{"formula": "InGaAsP", "sg": "Pmm2", "xc": "PBEsol", "K_0 [GPa]": 67}
{"formula": "Nb3V2CN4", "sg": "Amm2, #38", "xc": "r²SCAN", "unit cell dimension a [Å]": 2.791, "lattice constant b [Å]": 2.901, "c-axis lattice parameter [Å]": 24.93, "calculated density [g/cm^3]": 7.380, "nearest-neighbor distance averaged over all atoms [Å]": 2.158, "d_min(Nb–first shell) [Å]": 2.179}
{"formula": "AlC2", "sg": "P6/mmm", "case": "on the lattice of AlB2", "xc": "r²SCAN", "density of states N(E) averaged over approximately E_F ± 0.2 eV [states/eV per atom]": 0.363, "Fermi-surface average of v_F [10⁵ m/s]": 9.513}
{"formula": "Cd4ZnO5", "sg": "I4/mmm", "xc": "r²SCAN", "remark": "doubtful: it includes the strain energy of another functional's geometry", "formation energy [eV atom⁻¹]": -1.3}
{"formula": "sulvanite Cu3NbS4", "sg": "P-43m", "case": "+2% uniaxial strain along [001]", "xc": "LDA (VWN)", "m_h* (harmonic average over directions) [m_0]": 0.762}
{"formula": "InAlO3", "sg": "P63/mmc, #194", "xc": "PBEsol0", "calculated bandgap energy [eV]": 4.6}
{"formula": "Ba3SrZr2Hf2O12", "sg": "I4mm, #107", "xc": "SevenNet-0 (machine-learned potential)", "lowest zone-centre optic mode frequency (negative when imaginary) [cm-1]": -79.99}
{"formula": "LaCu2Si2", "sg": "I4/mmm, #139", "xc": "PET-OMAD-S (machine-learned potential)", "mean atomic volume [Å³ per atom]": 17}
{"formula": "CaV2As2", "sg": "P-3m1, #164", "case": "+1.5% biaxial strain parallel to (0001), zero out-of-plane strain", "xc": "LDA", "calculated bandgap energy [eV]": 0.0}
{"formula": "K2NaNb3S9", "sg": "P3m1, #156", "xc": "PBE", "m_h* (harmonic average over directions) [m_0]": 0.686}
{"formula": "CdZn3Se2Te2", "sg": "Pm, #6", "case": "biaxial ε_∥ = -2.4%, (001) plane", "xc": "r²SCAN", "calculated bandgap energy [eV]": 1.1}
{"formula": "MgMnF4", "sg": "P4/mmm, #123", "xc": "CHGNet 0.3.0 (machine-learned potential)", "remark": "doubtful: the cell is unstable against strain in DFT", "isotropic shear modulus μ (Hill approximation) [GPa]": 29.60, "Young's modulus E in the Hill approximation [GPa]": 79.95, "isotropic Poisson ratio (VRH)": 0.350, "longitudinal wave speed c_L in a polycrystal [km/s]": 5.790, "transverse acoustic velocity v_T in polycrystalline form [km/s]": 2.778, "Debye characteristic temperature from elastic data [K]": 415.7}
{"formula": "MgSb2O6", "sg": "P-421m, #113", "xc": "PBE", "lowest zone-centre optic mode frequency (negative when imaginary) [cm-1]": 103.7}
{"formula": "GaSbSeTe2", "case": "freestanding sheet", "xc": "PBEsol", "nearest-neighbor distance averaged over all atoms [Å]": 2.799, "thickness t measured between outermost atomic centres [Å]": 6.931, "unit cell dimension a [Å]": 3.974, "⟨d_NN⟩ (Ga site, 6-fold coordination) [Å]": 2.784}
{"formula": "Zr2GeSiO8", "sg": "I-4, #82", "xc": "HSE06@PBE", "calculated bandgap energy [eV]": 6.0}
{"formula": "HfZrWC", "sg": "P-6m2, #187", "xc": "MACE-MPA-0 (machine-learned potential)", "lowest zone-centre optic mode frequency (negative when imaginary) [cm-1]": 11.33}
{"formula": "Ti4CN3", "sg": "Cmmm, #65", "case": "biaxial ε_∥ = +1.6%, (010) plane", "xc": "PET-OMat-S (machine-learned potential)", "mean atomic volume [Å³ per atom]": 10}
{"formula": "CaZnFe4O8", "sg": "R3m, #160", "case": "uniaxially strained by -4.5% along [1-100]", "xc": "rigid-ion Morse (force field)", "energy difference ΔE with respect to the unstrained lattice [meV/atom]": 12.62, "σ_uniaxial (tensile > 0) [GPa]": -7.747}
{"formula": "PbTiO3", "sg": "Pm-3m, #221", "case": "in the PbZrO3 lattice", "experiment": "unstrained PbTiO3 (P4mm): Young's modulus 81 GPa (298 K); unstrained PbTiO3 (cubic paraelectric, Pm-3m): C11 234 GPa (783 K), C44 62 GPa (783 K)", "xc": "PBEsol", "isotropic shear modulus μ (Hill approximation) [GPa]": 56.03, "Young's modulus E in the Hill approximation [GPa]": 138.1, "elastic tensor component C11 [GPa]": 129.3, "elastic tensor component C12 [GPa]": 64.18, "elastic tensor component C44 [GPa]": 80.60}
{"formula": "Ba3ZrTi2O9", "sg": "P4/mmm, #123", "case": "biaxial ε_∥ = -1%, (001) plane", "xc": "PET-MAD-S 1.6 (machine-learned potential)", "mean atomic volume [Å³ per atom]": 13}
{"formula": "CrO", "sg": "P42/mmc, #131", "case": "biaxial ε_∥ = +1.6%, (001) plane", "xc": "PBEsol", "remark": "doubtful", "m_h* (harmonic average over directions) [m_0]": 5.537}
{"formula": "Sc7YN8", "sg": "C2/m", "xc": "PET-OMat-S (machine-learned potential)", "isotropic shear modulus μ (Hill approximation) [GPa]": 143.1, "Young's modulus E in the Hill approximation [GPa]": 341.6}
{"formula": "GaAlSb2", "sg": "C2/m", "xc": "LDA", "density of states N(E) averaged over approximately E_F ± 0.2 eV [states/eV per atom]": 0.330, "Fermi-surface average of v_F [10⁵ m/s]": 10.19}
{"formula": "Al3P2As", "sg": "P3m1, #156", "xc": "LDA", "calculated density [g/cm^3]": 2.883, "nearest-neighbor distance averaged over all atoms [Å]": 2.370, "unit cell dimension a [Å]": 3.896, "c-axis lattice parameter [Å]": 9.542, "⟨d_NN⟩ (Al site, 4-fold coordination) [Å]": 2.386}
{"formula": "β-Ta", "sg": "P42/mnm", "case": "-0.5% biaxial strain in the (001) plane", "experiment": "unstrained Ta (P-421m): volume 18.44 Å³/atom (295 K, diffraction)", "xc": "EAM (force field)", "mean atomic volume [Å³ per atom]": 18}
{"formula": "tetragonal HfO2", "case": "uniaxial strain ∥ [100]: +3%, transverse dimensions constant", "experiment": "unstrained HfO2 (phase not stated): band gap 5.8 eV", "xc": "HSE06@PBE", "calculated bandgap energy [eV]": 6.3}
{"formula": "TiHfSi2", "sg": "Pmmm, #47", "xc": "PET-MAD-S 1.6 (machine-learned potential)", "mean atomic volume [Å³ per atom]": 16}
{"formula": "CdZnSSe", "sg": "P3m1, #156", "case": "in the HgZnSSe lattice", "experiment": "Cd0.5Zn0.5S0.5Se0.5 (wurtzite, P63mc): band gap 2.43 eV (film, 300 K, optical transmission)", "xc": "HSE06", "calculated E_g (direct) [eV]": 1.681}
{"formula": "NiSn3Sb", "sg": "P42/mnm, #136", "xc": "PBE", "magnetization M [Bohr magnetons per atom]": 0.0}
{"formula": "Co2CuAl", "sg": "Pmmm, #47", "case": "in the Ta2CuAl lattice", "xc": "PBE", "magnetization M [Bohr magnetons per atom]": 0.7}
{"formula": "Sc2InN3", "sg": "I4/mmm", "case": "-1.5% biaxial strain in the (001) plane", "xc": "PBE", "lowest zone-centre optic mode frequency (negative when imaginary) [cm-1]": 133.8}
{"formula": "BaSrTa2O6", "sg": "Amm2", "xc": "PBE", "calculated density [g/cm^3]": 8.296, "nearest-neighbor distance averaged over all atoms [Å]": 2.183, "unit cell dimension a [Å]": 7.784, "lattice constant b [Å]": 3.193, "c-axis lattice parameter [Å]": 11.00, "⟨d_NN⟩ (Ta site, 6-fold coordination) [Å]": 2.081}